Calculated properties

## VMo5Al2 in P-4m2
SevenNet-0 (machine-learned potential) results
remark: without LO-TO splitting
highest zone-center phonon: 311 cm-1

## Ni2AuSn in I4/mmm
DFT (LDA) results
volume: 13.9 Å³/atom

## MgGa2SiN4 in I-42m, P = 3 GPa
DFT-PBEsol results
volume: 10.8 Å³/atom

## IrCrO4 in Cmmm
r²SCAN+rVV10 results
remark: doubtful
density of states within about 0.4 eV of the Fermi level: 0.322 states/eV per atom
spin polarisation near the Fermi level: 19.78 %
largest spin moment on one atom: 2.449 μB

## Zr2TaNb5O12 in P1
DFT-PBEsol results
calculated band gap: 0.90 eV

## K3BiSe4 in Cmmm
DFT-HSE06 results
calculated band gap: 0.00 eV

## Rb2Ga2Br5Cl in P1
DFT-r2SCAN results
mean electronic relative permittivity: 2.809
long-wavelength refractive index (mean over directions): 1.676

## CaHfN2 in I-42d
MACE-MPA-0+D3(BJ) (machine-learned potential) results
remark: doubtful: it relaxed to a cell whose proportions differ from the given one's by over 8%
shear modulus (Hill average): 41.92 GPa
Young's modulus (Hill average): 112.5 GPa
elastic constant C11: 167.4 GPa
elastic constant C12: 80.86 GPa
elastic constant C13: 106.3 GPa
elastic constant C33: 148.5 GPa

## InBi in P4/nmm, +2.4% biaxial strain in the (001) plane, other dimensions held
DFT-PBEsol results
mean distance to the nearest neighbour: 3.157 Å
shortest distance from In to its first shell of neighbours: 3.157 Å
longest distance from In to its first shell of neighbours: 3.873 Å

## CuAgZnSiSe4 in I-4
DFT-HSE06 results
highest zone-centre vibration of the computed cell: 415.2 cm⁻¹
energy of mixing from Cu2ZnSiSe4 and Ag2ZnSiSe4 in the I-42m structure: 8.719 meV/atom
hole mass (harmonic mean over directions): 0.359 m_e

## Ta2O5 in C2/m
HISS+SOC results
remark: doubtful: a label or description may not fit the structure that was computed
calculated smallest direct gap: 5.662 eV
measured: Ta2O5 (Amm2): band gap = 4.0 eV (powder, diffuse reflectance)

## CuCd2InSe4 in Cm, biaxial ε∥ = -1%, (010) plane
PBEsol+D3(BJ) results
calculated band gap: 0.00 eV
measured: unstrained CuCd2InSe4 (alloy, F-43m): band gap = 1.05 eV

## V2Mn3 in Fmmm
DFT-r2SCAN results
calculated band gap: 0.00 eV

## LaAg3In2 in Cmmm
DFT-PBEsol results
density of states within about 0.2 eV of the Fermi level: 0.436 states/eV per atom
shear modulus (Hill average): 38.14 GPa
Young's modulus (Hill average): 99.23 GPa
Drude plasma energy (mean over directions): 5.005 eV
resistivity times mean free path, ρλ (mean over directions): 14.32 10⁻¹⁶ Ω m²
Poisson's ratio (Hill average): 0.301

## TiSn2S3Se3 in P3m1, on the lattice of ZrSn2S3Se3
DFT (LDA) results
calculated band gap: 0.25 eV

## Ga3Al2BAs6 in P3m1, under biaxial strain of +1.6% in the (0001) plane, other dimensions fixed
PET-OMAD-S (machine-learned potential) results
energy relative to the unstrained cell: 5.644 meV/atom
mean in-plane stress, positive in tension: 2.567 GPa

## rock-salt InSe in Fm-3m, +3% uniaxial strain along [001]
PET-OMAD-S (machine-learned potential) results
volume: 24.8 Å³/atom

## Ca2SnSe4 in Pbam
DFT-PBEsol results
formation energy: -1.28 eV/atom

## In2Ga2AlSb5 in R3m
PET-MAD-S 1.6 (machine-learned potential) results
shear modulus (Hill average): 23.83 GPa
Young's modulus (Hill average): 60.88 GPa
elastic constant C11: 80.79 GPa
elastic constant C12: 28.95 GPa
elastic constant C13: 25.02 GPa
elastic constant C33: 90.69 GPa

## KBa2SbO in P4/mmm
DFT-HSE06 results
volume: 30.7 Å³/atom

## CdZn3Hg2S5Se in Cm, biaxial ε∥ = +2.4%, (001) plane
DFT-r2SCAN results
remark: without LO-TO splitting
highest zone-center phonon: 309 cm-1

## NaSiH in P2_1/m
DFT-r2SCAN results
formation energy: -0.10 eV/atom

## MgPt5 in Cmmm, under uniaxial strain of -0.75% in the [100] direction
DFT (LDA) results
density of states within about 0.2 eV of the Fermi level: 0.829 states/eV per atom

## HfTa4Mo in P-1
DFT-r2SCAN results
volume: 18.2 Å³/atom